Within r2SCAN+rVV10, Ni₅TiKTe₂ (P4/mmm, No. 123) is found to have a formation energy per atom of -0.4 eV atom⁻¹. Within the Bethe-Salpeter equation (on r2SCAN's bands, from HSE06's gap), CdNaF₃ (R3c, No. 161) (gap: HSE06) is found to have an energy of the lowest optically active exciton (with E_g from HSE06) of 5.12 eV. CuLi₄As₂ (R3m, No. 160) was studied in r2SCAN meta-GGA, where its formation energy per atom equals -0.6 eV atom⁻¹. Within HSE06 hybrid DFT, Bi2ICl (Cm) is found to have a theoretical minimum direct band gap of 0.83 eV. Within strained cells' stresses (r2SCAN), olivine-type dicalcium germanate is found to have a longitudinal elastic constant c_l (input to AMSET) of 157 GPa. Within Slack's formula on r2SCAN's elastic constants, CsBrF (I4/mmm, No. 139) is found to have a lattice thermal conductivity at 300 K from the Slack model of 0.6 W m-1 K-1. diantimony trioxide (P2₁/m, No. 11) was studied in HSE06 hybrid DFT, where its theoretical minimum direct band gap equals 3.87 eV. When Sb2O3 (orthorhombic, Pccn) is measured, the optical gap is 3.3 eV. Within r2SCAN meta-GGA, GaPt₅P (P4/mmm, No. 123) is found to have a crystal density of 16.94 g/cc, a formation energy with respect to competing phases of -15 meV atom⁻¹, an atomisation energy per atom of 5.44 eV atom⁻¹ and a density of states at the Fermi level of 0.14 per eV per atom. AuPdLi₂ (Fm-3m, No. 225) was studied in r2SCAN meta-GGA, where its average volume per atom equals 14 A^3/atom. Ir₂NiW (Cmcm, No. 63) was studied in DFT (PBEsol), where its average volume per atom equals 14 A^3/atom. Within r2SCAN+rVV10, ScHgKSe₃ (P2₁/m, No. 11) is found to have a crystal density of 5.21 g/cc and an atomisation energy per atom of 3.58 eV atom⁻¹. Within DFT (PBEsol), OsReHf₂ (Fm-3m, No. 225) is found to have a formation energy per atom of -0.5 eV atom⁻¹. PdOsAs₄ (Fdd2, No. 43) was studied in r2SCAN+rVV10, where its formation energy with respect to competing phases equals 24 meV atom⁻¹. Within rev-vdW-DF2, HfTe (P-6m2, No. 187) is found to have a formation energy per atom of -0.7 eV atom⁻¹. α-LiGaO2 (R-3m) was studied in HSE06 hybrid DFT, where its theoretical minimum direct band gap equals 6.13 eV. Experimentally, LiGaO2 (Pna21) has a band gap of 5.6 eV (powder, optical band gap). Within HSE06 with spin-orbit coupling, 4H-lead diiodide (P6₃mc, No. 186) is found to have a fraction of the CBM spin texture along a single axis (HSE06) of 50 %, a conduction-band-edge spin splitting calculated with HSE06 of 0.000 meV, a HSE06+SOC band gap of 2.02 eV, a fraction of the valence-band-edge spin texture along a single axis (HSE06) of 50 %, a HSE06 spin splitting at the valence band maximum of 1 meV and an α_R (CBM, HSE06) of 0.10 eV Å. When PbI2 (P63mc) is measured, the band gap is 2.44 eV (nanostructure, 27 nm, band-edge photoluminescence peak wavelength).